Computed values

Task: estimate the r2SCANh result for CaGeN2 [I-42d] (remark: without LO-TO splitting).
Answer: maximum zone-center phonon frequency (no LO-TO splitting) 806 cm-1

Task: estimate the r2SCAN+U result for monoclinic LiTi(HAsO4)(AsO4) [Pc] (temperature: 300).
Answer: largest principal value of the r2SCAN+U BTE lattice thermal conductivity tensor at 300 K 2.06 W m⁻¹ K⁻¹, orientation-averaged κph at 300 K with all elements monoisotopic (Boltzmann transport, r2SCAN with a Hubbard U correction) 1.74 W m⁻¹ K⁻¹, four-phonon scattering fraction for heat-carrying modes at 300 K from the Boltzmann transport equation with r2SCAN+U 30.0 %, Λ50 (r2SCAN+U phonon BTE, 300 K) 6.4 nm, κL along a at 300 K (BTE, r2SCAN+U) 2.01 W m⁻¹ K⁻¹ and b-axis lattice thermal conductivity κl at T = 300 K from Boltzmann transport theory at the r²SCAN+U level 1.62 W m⁻¹ K⁻¹

Measurements on CuAlTe2 (I-42d) find a band gap of 2.18 eV (single crystal, 80 K, absorption edge from transmission and reflection).
Task: estimate the DD-RSH-CAM with spin-orbit coupling result for CuAlTe2 [I-42d].
Answer: computed E_gap 2.37 eV

Task: estimate the r²SCAN result for the (111) surface of Hf3SnO8 [P2].
Answer: surface energy 1.46 J/m^2

Task: estimate the r²SCAN result for calcium-ferrite-type CaGa2O4 [Pnma].
Answer: density 5.61 g/cc, energy relative to the most stable decomposition products 0 meV per atom and cohesive energy of the solid 5.16 eV/atom

Task: estimate the DD-r2SCANH with spin-orbit coupling result for BaPd2S3 [P21/m].
Answer: DD-r²SCANH direct–fundamental gap difference Eg,dir − Eg 0.20 eV

As measured, BaTiO3 (tetragonal perovskite, P4mm) has an electronic permittivity of 5.3 (single crystal, ellipsometry).
Q: What does r²SCAN give for 6H-BaTiO3?
A: The r2SCAN electronic dielectric constant is 5.45.

Task: estimate the r2SCAN, from the Fermi surface result for W5Ge3 [I4/mcm].
Answer: average plasma frequency 3.53 eV

Q: What does r2SCAN+rVV10 give for the Zn2SiO4-III(310) surface?
A: The surface energy is 1.06 J/m^2.

Q: What does strained cells' levels (r2SCAN, without spin-orbit coupling) give for monoclinic Sr3Ga2P4 [C2/c]?
A: The DP constant for holes is 1.9 eV.

Q: What does r²SCAN give for the cubic Cd6SnO8(210) surface [Fm-3m]?
A: The surface energy is 1.15 J/m^2.

Task: estimate the Boltzmann equation in the hybrid HSE06 result for hexagonal CuCrO2 [P6_3/mmc].
Answer: mean relative phonon linewidth at 300 K (HSE06) 0.6 %

Q: What does r²SCAN give for tetragonal FeCo5Ga2 [P4/mmm]?
A: The magnetization M is 1.35 μB/atom.

Q: What does r2SCAN+rVV10 give for the monoclinic La2SiO5(11-1) surface [C2/c]?
A: The surface energy is 1.09 J/m^2.

Q: What does HSE06 give for cubic AcSb [Fm-3m]?
A: The computed E_gap is 0.14 eV.

Task: estimate the r2SCAN+rVV10 result for ZnGaPS [R3m].
Answer: mean atomic volume 19.8 Å3/atom

Q: What does an optimally tuned hybrid (PBE-based) give for orthorhombic Rb2O2 [Immm]?
A: The tuned short-range exact-exchange mixing parameter is 35.9 % and the position variance ⟨r²⟩ − ⟨r⟩² of the tuning Wannier function is 1.87 Å².

Q: What does HSE06 give for tetragonal Li6Si2O7 [P-42_1m]?
A: The computed E_gap is 6.71 eV.

Task: estimate the r²SCAN result for triclinic BiZrO4 [P-1].
Answer: κL along the highest-κ direction at 300 K (r2SCAN, BTE) 2.51 W m⁻¹ K⁻¹

Task: estimate the r2SCAN+rVV10 result for the (100) surface of SrRh2Sb2 [P4/nmm].
Answer: surface energy 0.95 J/m^2

Task: estimate the r²SCAN result for hexagonal Ca3AlN3 [P6_3/m].
Answer: bulk modulus B 86 GPa

Q: What does the Bethe-Salpeter equation for an X-ray absorption spectrum (on r2SCAN's bands) give for K2Sn2S5 [C2/c] (remark: at one of S's 3 sites)?
A: The BSE-calculated cross-section σ at the first peak of the sulfur K-edge NEXAFS spectrum is 0.25 Mb.

Q: What does r²SCAN give for wurtzstannite Cu2ZnSiSe4?
A: The e-ph coupling parameter for 0.1 doped holes per atom using the r²SCAN functional is 0.22, the ω_log (r2SCAN, 0.1 holes/atom) is 11.5 meV, the r2SCAN-based critical temperature for superconductivity in anisotropic theory under p-type doping of 0.1 holes per atom is 0.0 K and the r2SCAN Tc for p-type doping of 0.1 holes per atom is 0.0 K.

Task: estimate the r2SCAN+rVV10 result for hexagonal Zr5Ga4 [P6_3/mcm].
Answer: heat of formation -0.63 eV/atom

Q: What does r2SCAN+rVV10 give for iron pyrite (FeS2)?
A: The magnetization M is 0.00 μB/atom.

Task: estimate the r2SCAN+rVV10 result for the monoclinic ordered ZnSiSb0.5As1.5(001) surface [C2] (remark: may be polar).
Answer: surface energy 1.00 J/m^2

Task: estimate the Boltzmann equation in r2SCAN+rVV10 result for rhombohedral Sr2PBr [R-3m].
Answer: r2SCAN BTE coherent share of κ_lat at 300 K 2.54 %, max/min LTC anisotropy at 300 K (DFT-r2SCAN + BTE) 1.62, κ_lat along the lowest-conductivity axis (T = 300 K, BTE, r²SCAN) 1.78 W m⁻¹ K⁻¹, mean relative phonon linewidth at 300 K (BTE, r2SCAN) 1.64 % and directionally averaged lattice thermal conductivity κL at 300 K from the r2SCAN phonon BTE 2.51 W m⁻¹ K⁻¹

Q: What does r²SCAN give for the hexagonal Ca2Rh12Sb7(10-10) surface [P-6]?
A: The surface energy is 1.24 J/m^2.

Q: What does r²SCAN give for monoclinic LiLa2NbO6 [P2_1/c]?
A: The shear modulus μ is 57 GPa and the elastic modulus (E) is 144 GPa.

Q: What does r²SCAN give for orthorhombic Mn4FeGe [Cmmm]?
A: The mean atomic volume is 13.3 Å3/atom.

Task: estimate the r²SCAN result for orthorhombic HfZr2C3 [Immm].
Answer: bulk modulus B 236 GPa

Q: What does phonons alone in r2SCAN, at 300 K give for trigonal ordered Hf1.5Ti0.5InC [P3m1]?
A: The electronic mean free path ℓ at T = 300 K calculated with r²SCAN is 16.4 nm.